## In4C2SSe (I-4)
SOGGA results
hole effective mass (harmonic mean over directions): 0.136 m0
Hill shear modulus: 35.80 GPa
VRH Young's modulus: 94.15 GPa
elastic stiffness constant C11: 118.0 GPa
elastic stiffness constant C12: 68.54 GPa

## C2F3N (Cmc2_1), under 3 GPa
rVV10 results
remark: doubtful
hole effective mass (harmonic mean over directions): 5.471 m0

## C20H12F2N4O4 (C2/c), ε_biax = +1.5% in the (100) plane
HSE06+D3(BJ) results
remark: doubtful
hole effective mass (harmonic mean over directions): 5.150 m0

## SnGe2O6 (P-31m)
GGA-PBEsol results
remark: doubtful: two programs disagree under PBEsol
hole effective mass (harmonic mean over directions): 2.366 m0

## Ti3Pd3GeSi2 (Imm2)
GGA-PBEsol results
hole effective mass (harmonic mean over directions): 0.899 m0
median of the optical transition energies: 2.425 eV

## AgGaSe2O8 (C2/m), [001] axis strained uniaxially by +1.2%
LDA results
remark: doubtful
hole effective mass (harmonic mean over directions): 3.229 m0

## SiBr4 (silicon tetrabromide) (C2/c), under 8 GPa
r²SCAN+D3(BJ) results
hole effective mass (harmonic mean over directions): 1.197 m0

## Cu3AgAl4O8 (R-3m)
BLYP+D3(BJ) results
hole effective mass (harmonic mean over directions): 1.123 m0

## chalcopyrite copper gallium telluride, [110] axis strained uniaxially by +0.5%
GGA-PBEsol results
hole effective mass (harmonic mean over directions): 0.094 m0
total energy per atom referenced to zero strain: 0.152 meV per atom
uniaxial stress (tension positive): 0.364 GPa
measured: CuGaTe2 (I-42d): hole mass = 0.65 m_e (powder, doped, 300 K, density-of-states mass from measured Seebeck and Hall data)

## Li4UO5 (I4/m)
SOGGA11 results
remark: doubtful
hole effective mass (harmonic mean over directions): 1.856 m0

## C15H10O2 (P-1), at 4.5 GPa
rVV10 results
hole effective mass (harmonic mean over directions): 1.333 m0

## BeHgZn2Se4 (R3m), [0001] axis strained uniaxially by +3%
r²SCAN results
hole effective mass (harmonic mean over directions): 0.287 m0
total energy per atom referenced to zero strain: 6.771 meV per atom
uniaxial stress (tension positive): 3.194 GPa

## CaBF5 (Pmn21)
rSCAN results
hole effective mass (harmonic mean over directions): 6.062 m0

## ordered PbS0.5Te0.5 (I-42d)
GLLB-SC results
remark: doubtful
hole effective mass (harmonic mean over directions): 0.690 m0

## Li2BeSiTe4 (P1), +1.5% biaxial strain in the (001) plane
PBEsol+D3 results
remark: doubtful
hole effective mass (harmonic mean over directions): 0.623 m0

## NaCu2VS4 (P-42m), constrained to the NaCu2VSe4 lattice
vdW-DF3-opt1 results
remark: doubtful
hole effective mass (harmonic mean over directions): 0.851 m0

## Pb3GeS3Se (R3m), constrained to the Pb3SnS3Se lattice
GGA-PBEsol results
hole effective mass (harmonic mean over directions): 0.139 m0

## RaAgSF (P4/nmm), [001] axis strained uniaxially by +1.5%
mBJ results
hole effective mass (harmonic mean over directions): 1.221 m0

## ordered Ba0.5Sr0.5HfO3 (Fm-3m)
r²SCAN results
remark: doubtful
hole effective mass (harmonic mean over directions): 1.293 m0

## ScBr2I (C2/m), -1.2% biaxial strain in the (001) plane
TASK results
remark: doubtful
hole effective mass (harmonic mean over directions): 0.969 m0

## ordered KTaSe1.5S0.5 (P3m1)
GGA-PBEsol results
hole effective mass (harmonic mean over directions): 0.504 m0
Hill shear modulus: 45.26 GPa
VRH Young's modulus: 111.7 GPa
elastic stiffness constant C11: 133.2 GPa
elastic stiffness constant C12: 41.91 GPa

## WS2 (tungsten disulfide) (P-6m2), under 4.5 GPa
LDA results
hole effective mass (harmonic mean over directions): 0.823 m0
measured: WS2 (single layer, P63/mmc): hole mass = 0.4 m_e (monolayer, film, 110 K, ARPES)

## ordered In0.4Ga0.6P0.8Sb0.2 (Cm), +2.4% strain along [010], no Poisson relaxation
GGA-PBEsol results
hole effective mass (harmonic mean over directions): 0.115 m0
total energy per atom referenced to zero strain: 4.953 meV per atom
uniaxial stress (tension positive): 2.852 GPa

## CS2 (carbon disulfide) (P4_2/mnm), under 0.5 GPa
HISS results
remark: doubtful
hole effective mass (harmonic mean over directions): 0.906 m0

## Ag5Se2Cl (C2/m), ε_biax = +2.4% in the (001) plane
vdW-DF-C09 results
hole effective mass (harmonic mean over directions): 0.635 m0

## Mg3As2 (magnesium arsenide) (C2/m)
mBJ results
hole effective mass (harmonic mean over directions): 0.434 m0

## Mg2ZrGeN4 (P2/m)
EV93 results
hole effective mass (harmonic mean over directions): 0.403 m0

## C14H14Cl2ZnN2O (P-1)
r²SCAN+D3(BJ) results
remark: doubtful
hole effective mass (harmonic mean over directions): 2.037 m0

## Ba2AlNbO6 (barium aluminum niobate) (Fm-3m)
rSCAN results
hole effective mass (harmonic mean over directions): 1.198 m0

## Ca2ScSbO6 (P4/mmm)
r²SCAN results
remark: doubtful: two programs disagree under PBEsol
hole effective mass (harmonic mean over directions): 1.376 m0

## CH3Cl3Sn (Pnma), under 2 GPa
rVV10 results
remark: doubtful
hole effective mass (harmonic mean over directions): 1.339 m0

## Sr3TiGeO7 (I4mm), constrained to the Sr3TiSnO7 lattice
HSEsol results
remark: doubtful
hole effective mass (harmonic mean over directions): 1.522 m0